## AlCu$_{2}$Ba (space group C2/m)
r2SCAN meta-GGA results
remark: doubtful
near-Fermi-level density of states (DOS, window half-width ≈ 0.4 eV): 0.581 states/eV per atom

## Mo$_{3}$Zr$_{3}$N$_{4}$ (space group R32), tantalum substitutional on zirconium, 1 of 12 replaced
r2SCAN+SOC results
near-Fermi-level density of states (DOS, window half-width ≈ 0.4 eV): 0.492 states/eV per atom

## Ga3Se4 (space group P-43m)
HSE06 hybrid DFT results
near-Fermi-level density of states (DOS, window half-width ≈ 0.4 eV): 0.319 states/eV per atom

## Zr3FeAl3Si2 (space group P-62m), Hf substituting for Zr, 11.1% Hf
optB88-vdW results
near-Fermi-level density of states (DOS, window half-width ≈ 0.4 eV): 0.639 states/eV per atom

## AlNiRuTi (space group Pmmm)
OFR2 results
near-Fermi-level density of states (DOS, window half-width ≈ 0.4 eV): 0.671 states/eV per atom

## CmO$_{2}$ (space group Fm$\bar{3}$m), yttrium substitutional on Cm, 1 of 8 replaced
DFT (PBEsol) results
remark: doubtful
near-Fermi-level density of states (DOS, window half-width ≈ 0.4 eV): 0.610 states/eV per atom
spin polarization P close to the Fermi level: 100 %

## AgAuLa$_{2}$Mg$_{4}$ (space group Amm2), aluminum substitutional on magnesium (next to 2 Ag, 1 Au, 5 La and 4 Mg), 1 of 16 replaced
HSE12s results
near-Fermi-level density of states (DOS, window half-width ≈ 0.4 eV): 0.529 states/eV per atom

## Cr$_{3}$C$_{2}$ (space group Cmcm), copper substitutional on chromium (site 1 of 2), 1 of 18 replaced
HSE06 hybrid DFT results
near-Fermi-level density of states (DOS, window half-width ≈ 0.4 eV): 0.446 states/eV per atom

## AlB$_{3}$PAs$_{3}$ (space group Pm), neutral antisite phosphorus on the aluminum sublattice, supercell of 32 atoms
HSE06 hybrid DFT results
near-Fermi-level density of states (DOS, window half-width ≈ 0.4 eV): 0.044 states/eV per atom

## Fe3C-type Pt$_{3}$Si, gold substitutional on platinum (10-fold site), Au doping level: 4.17%
BLYP results
near-Fermi-level density of states (DOS, window half-width ≈ 0.4 eV): 0.322 states/eV per atom

## Ga$_{4}$Mn (space group R$\bar{3}$m)
HSE06 hybrid DFT results
near-Fermi-level density of states (DOS, window half-width ≈ 0.4 eV): 0.197 states/eV per atom
largest single-site spin moment (m$_{max}$): 2.626 μ_B
measured: Ga4Mn (Im-3m): ordered moment = 0.8 μB (for Mn, at 1.5 K, by neutron powder diffraction, on a polycrystal)

## HfTi5Ga6 (space group Immm), neutral Hf-on-Ga antisite (next to 4 Ga, 2 Hf and 6 Ti), 36-atom cell
r2SCAN+SOC results
near-Fermi-level density of states (DOS, window half-width ≈ 0.4 eV): 0.710 states/eV per atom

## Ir$_{3}$RuLa$_{2}$ (space group P6$_{3}$/mmc), indium substitutional on iridium, In doping level: 5.56%
r2SCAN meta-GGA results
near-Fermi-level density of states (DOS, window half-width ≈ 0.4 eV): 0.653 states/eV per atom

## IrMoSi (space group Pnma), aluminum substitutional on silicon, 1 of 8 replaced
HISS results
near-Fermi-level density of states (DOS, window half-width ≈ 0.4 eV): 0.251 states/eV per atom

## Sn$_{2}$Pd$_{4}$ScY (space group R$\bar{3}$m), antimony substitutional on tin, 1 of 8 replaced
HISS results
near-Fermi-level density of states (DOS, window half-width ≈ 0.4 eV): 0.331 states/eV per atom

## Sc3RuAl3Sn2 (space group P-62m)
DFT (PBEsol) results
near-Fermi-level density of states (DOS, window half-width ≈ 0.4 eV): 0.361 states/eV per atom